Computed values

TiAl3-type TaGa3, +1.2% (001) biaxial strain by DFT-PBEsol → length of lattice vector a 3.822 angstrom, c 8.582 angstrom, density 10.34 g/cm³, mean nearest-neighbour distance 2.702 angstrom, smallest first-neighbour distance of tantalum 2.702 angstrom, distance from tantalum to the furthest atom in its first coordination sphere 2.873 angstrom; vs observed: unstrained TaGa3 (I4/mmm): a = 3.79, c = 8.94 Å (diffraction)
Zr2CN (space group #123) by DFT-PBEsol → length of lattice vector a 3.260 angstrom, c 4.612 angstrom, density 7.061 g/cm³, mean nearest-neighbour distance 2.305 angstrom
wurtzite BP (space group #186), 4 GPa by DFT-PBEsol → length of lattice vector a 3.155 angstrom, c 5.236 angstrom, density 3.073 g/cm³, mean nearest-neighbour distance 1.938 angstrom, smallest first-neighbour distance of boron 1.938 angstrom, distance from boron to the furthest atom in its first coordination sphere 1.958 angstrom; vs observed: BP (sphalerite, F-43m) at ambient pressure: density 2.9 g/cm³ (low-temperature form)
AlB2-type ZrB2, 10 GPa by DFT-PBEsol → length of lattice vector a 3.120 angstrom, c 3.460 angstrom, density 6.426 g/cm³, mean nearest-neighbour distance 2.033 angstrom, smallest first-neighbour distance of boron 1.801 angstrom, distance from boron to the furthest atom in its first coordination sphere 1.801 angstrom; vs observed: ZrB2 (AlB2 type, P6/mmm) at ambient pressure: density 6.09 g/cm³ (X-ray density); ZrB2 (P6/mmm) at ambient pressure: a = 3.167, c = 3.529 Å
NaSbF6 (space group #225), 2.5 GPa by DFT-r2SCAN (remark: doubtful) → length of lattice vector a 8.086 angstrom, volumetric change -6.639 %; vs observed: NaSbF6 (Fm-3m) at ambient pressure: a = 8.203 Å
Al (space group Fm-3m), at 12 GPa by DFT-PBEsol → length of lattice vector a 3.868 angstrom, density 3.098 g/cm³, mean nearest-neighbour distance 2.735 angstrom, smallest first-neighbour distance of aluminum 2.735 angstrom, distance from aluminum to the furthest atom in its first coordination sphere 2.735 angstrom, volumetric change -10.59 %; vs observed: Al (cubic, Fm-3m) at ambient pressure: density 2.7 g/cm³ (293 K); Al (fcc, Fm-3m) at ambient pressure: a = 4.05 Å (298 K, X-ray diffraction)
Cu2Al3 (space group #164), +1% (0001) biaxial strain by DFT-PBEsol → length of lattice vector a 4.139 angstrom, c 4.966 angstrom, density 4.690 g/cm³, mean nearest-neighbour distance 2.456 angstrom, smallest first-neighbour distance of aluminum 2.442 angstrom, distance from aluminum to the furthest atom in its first coordination sphere 2.959 angstrom; vs observed: unstrained Cu2Al3 (P-3m1): a = 4.106, c = 5.094 Å (powder)
SrAlSiH (space group #156) by DFT-PBEsol → length of lattice vector a 4.210 angstrom, c 4.799 angstrom, density 3.239 g/cm³, mean nearest-neighbour distance 2.116 angstrom; vs observed: a = 4.214, c = 4.952 Å (powder)